B2 N1 P1 (P3̄m1, No. 164), 1 GPa
functional: rVV10
atomic volume: 11 Å³/atom

ordered GaSe₀.₅S₀.₅ (R3m, No. 160), strained +3.38% in shear between [11̄00] and [0001]
functional: LDA (VWN)
calculated band gap: 0.9 eV

Ir1 Pt1 Si2 (Pmm2, No. 25)
functional: WC
density of states N(E) averaged over approximately EF ± 0.2 eV: 0.381 states/eV per atom
Fermi velocity averaged over the Fermi surface: 4.988 10⁵ m/s

Mg1 O3 Zn2 (R3, No. 146)
functional: rigid-ion Morse (force field)
atomic volume: 12 Å³/atom

Cd1 Ge1 O4 Sn2 (Cm, No. 8)
functional: rev-vdW-DF2
atomic volume: 16 Å³/atom

S1 Se1 Ti1, 2D form
functional: r²SCAN
remark: doubtful: it includes the strain energy of another functional's geometry
formation energy per atom: -1.4 eV/atom

B2 Si1 W5 (I4/mcm, No. 140)
functional: SevenNet-l3i5 (machine-learned potential)
remark: without LO-TO splitting
ω_max(Γ): 551 cm^-1

Ag2 Au1 Ga2 (Aea2, No. 41)
functional: PBEsol
density ρ: 10.37 g/cm³
mean nearest-neighbour distance: 2.568 Å
a-axis lattice constant: 7.106 Å
b-axis lattice constant: 5.587 Å
unit cell dimension c: 8.908 Å
mean distance d_avg of the 9 nearest atoms from the Ga site: 2.762 Å

γ-Si3N4 (Fd-3m)
functional: MACE-MPA-0+D3(BJ) (machine-learned potential)
formation energy per atom: -1.2 eV/atom
lab value: formation enthalpy = -776 kJ/mol (powder, oxide melt drop solution calorimetry)

S6 Sn2 Zr1, 2D form, with the lattice vectors of TiSn₂S₆
functional: PBEsol
calculated direct band gap: 1.296 eV

La1 Na1 O6 Zr2 (Pmma, No. 51), under biaxial strain of +3.6% in the (010) plane, other dimensions fixed
functional: PBE
calculated direct band gap: 3.473 eV

ordered Mg₀.₅Zn₀.₅O (P3m1, No. 156), biaxially strained by +3% in the (0001) plane
functional: PBE
a-axis lattice constant: 3.399 Å
unit cell dimension c: 5.018 Å
density ρ: 4.025 g/cm³
mean nearest-neighbour distance: 2.018 Å
shortest Mg nearest-neighbour distance: 2.015 Å
distance from magnesium to the furthest atom in its first coordination sphere: 2.020 Å

WMoTe4 (Pm), +4.5% shear strain between [010] and [001]
functional: r²SCAN
density of states N(E) averaged over approximately EF ± 0.4 eV: 0.273 states/eV per atom

As1 Br1 Ca1 Hf1 (Pmm2, No. 25)
functional: PBEsol
atomic volume: 22 Å³/atom

ordered PbS₀.₂₅Se₀.₃₇₅Te₀.₃₇₅ (Pmm2, No. 25)
functional: SevenNet-l3i5 (machine-learned potential)
atomic volume: 32 Å³/atom

ordered In₀.₆Ga₀.₄As₀.₂Sb₀.₈ (R3m, No. 160)
functional: vdW-DF-cx
atomic volume: 32 Å³/atom

Fe1 Ir2 O12 Sr7 (R32, No. 155)
functional: PBE+U
a-axis lattice constant: 9.797 Å
unit cell dimension c: 11.59 Å

HfCl4 (P2/c)
functional: r2SCAN+rVV10
remark: doubtful
harmonic average of the effective mass of holes over crystal directions: 1.774 m_e

TiNbRu4Al2 (P4/mmm), -2% biaxial strain in the (001) plane
functional: r²SCAN
atomic volume: 14 Å³/atom

AlB2N3 (Amm2)
functional: rVV10
calculated band gap: 2.4 eV

ordered Zr₀.₂₅Ti₀.₇₅O₂ (Cm, No. 8), biaxially strained by +3% in the (010) plane
functional: PBEsol
a-axis lattice constant: 10.87 Å
b-axis lattice constant: 3.745 Å
unit cell dimension c: 7.878 Å
density ρ: 4.021 g/cm³
mean nearest-neighbour distance: 1.921 Å
shortest Ti nearest-neighbour distance: 1.860 Å

Hg2 Te3 Zn1 (C2, No. 5)
functional: PBE
me*: 0.23 m_e

C1 Ge1 Pb2 (P6₃mc, No. 186)
functional: PBE+D3(BJ)
atomic volume: 25 Å³/atom

Cu1 O6 Zn5 (P3m1, No. 156)
functional: PBE
remark: doubtful
total magnetic moment per atom: 0.0 Bohr magnetons per atom

ordered CdS₀.₅Se₀.₅ (P4̄m2, No. 115)
functional: LDA
remark: without LO-TO splitting
ω_max(Γ): 263 cm^-1

As2 Be2 Ca1 (P3̄m1, No. 164), ε_[0001] = -2%, uniaxial
functional: GW (G0W0 from PBEsol)
calculated direct band gap: 2.648 eV

Ag (Fm-3m)
functional: revPBE
remark: doubtful
density of states N(E) averaged over approximately EF ± 0.2 eV: 0.266 states/eV per atom

ZrAg (Pm-3m)
functional: MEAM (force field)
atomic volume: 20 Å³/atom
lab value: ZrAg (P4/nmm): volume = 19.85 Å³/atom (diffraction)

ordered Si₀.₅Ge₀.₅ (P3m1, No. 156), 4 GPa
functional: PBEsol
remark: without LO-TO splitting
ω_max(Γ): 504 cm^-1
lab value: Si0.5Ge0.5 (diamond-type random alloy, Fd-3m): highest zone-centre phonon = 490 cm⁻¹ (film, 300 K, Raman scattering)

Bi1 Mn1 Se3 (C2/m, No. 12)
functional: r2SCAN+rVV10
highest spin moment of any atom: 3.300 μB

ordered YGa₀.₅Al₀.₅O₃ (P6̄m2, No. 187)
functional: SevenNet-l3i5 (machine-learned potential)
lowest optical-branch frequency at the BZ center (negative for an imaginary mode): 104.6 cm^-1

iron monoboride (I4₁/amd, No. 141), with the lattice vectors of MoB
functional: rev-vdW-DF2
density of states N(E) averaged over approximately EF ± 0.2 eV: 0.715 states/eV per atom
electron spin polarization in an energy window around EF: -31.35 %
highest spin moment of any atom: 2.195 μB
lab value: unstrained FeB (Pnma): ordered moment = 1.1 μB (for Fe, 4 K, magnetisation)